Calculated properties

LAK gives 3R-CuAlO₂ (+2% uniaxial strain along [0001], other dimensions held) (remark: doubtful) a directionally averaged hole effective mass (harmonic mean) of 2.243 m_e. Measurements on unstrained CuAlO2 (delafossite 3R, R-3m) find a hole mass of 0.9 m_e (single crystal, in the basal plane, 300 K, ARPES).

r2SCAN predicts that Al₄P₃Sb (P-4m2, no. 115) (remark: doubtful) has a directionally averaged hole effective mass (harmonic mean) of 0.363 m_e.

vdW-DF predicts that C₂H₆Cd (P2₁/c, no. 14) (at 2 GPa) (remark: doubtful) has a directionally averaged hole effective mass (harmonic mean) of 2.309 m_e.

PBEsol gives ZnGa₂AsPO₇ (R3, no. 146) (remark: doubtful) a directionally averaged hole effective mass (harmonic mean) of 5.466 m_e.